Simulation summary

Compound  Space group  Case  Method  Remark  Volume per atom [Å³ per atom]  experiment
GdZnGa  P63/mmc  -  r²SCAN  -  20  -
ZnIn3AsTe4  No. 1  ordered, space group P1, 44% unlike pairs  PBEsol  -  32  -
Ba3Zn2Sn4  C2/m  -  r²SCAN  -  33  -
Al4N2AsSb  No. 25  +2% equibiaxial strain in (100)  PBEsol  doubtful: the k-mesh, or the interpolation on it, may be too coarse  16  -
MgTaCo4Ga2  P4/mmm  -  r²SCAN  -  13  -
C2H4N4  P21/c  -  rVV10  -  10  volume 10.49 Å³/atom (diffraction)
ZrPt6Cu  No. 123  pressurized to 16 GPa  EAM (force field)  -  14  -
Lu6WO12  No. 148  -  PET-OMAD-S (machine-learned potential)  -  13  -
Ga4TiO8  No. 12  pressurized to 2 GPa  r²SCAN  -  11  -
V8CrRe  No. 12  -  HSE06  doubtful: it relaxed to a cell whose proportions differ from the given one's by over 8%  13  -
Pd8Mn  I4/mmm  -  r²SCAN+rVV10  -  15  -
SO2 (sulfur dioxide)  No. 141  -  LDA  -  11  SO2 (Aea2): volume 18.45 Å³/atom (143 K, diffraction)
K2Au2ZrTe4  No. 5  -  r²SCAN  -  35  -
C22H14 (pentacene)  No. 2  pressurized to 0.5 GPa  rVV10  -  9  C22H14 (P-1) at ambient pressure: volume 9.68 Å³/atom (293 K, diffraction)
Ir2GeB2  No. 139  -  OFR2  -  12  -
NbWGe2Si2  C2/m  -1.6% biaxial strain in the (001) plane  r²SCAN  -  14  -
CdHg3Zn3Te7  No. 160  -1.2% equibiaxial strain in (0001)  SG4  -  31  -
HgCl2 (mercuric chloride)  No. 164  -  r²SCAN+D3(BJ)  doubtful: two programs disagree under rev-vdW-DF2  26  HgCl2 (Pnma): volume 27.37 Å³/atom (diffraction)
MnP-type zirconium monotelluride  -  -  PET-MAD-S 1.6 (machine-learned potential)  -  25  volume 24.20 Å³/atom (293 K, diffraction)
ZrRu3N4  Cmmm  -  PBEsol  -  10  -
φ-AgIn2  No. 140  under uniaxial strain of +1.5% in the [001] direction  r²SCAN  -  23  unstrained AgIn2 (I4/mcm): volume 22.17 Å³/atom (diffraction)
ordered Na2Al0.5Ga0.5F5  No. 12  -  r²SCAN  -  12  -
IrCuAl2  No. 67  -  optB88-vdW  -  14  -
CaLiGa3  No. 119  -  PBEsol  -  19  -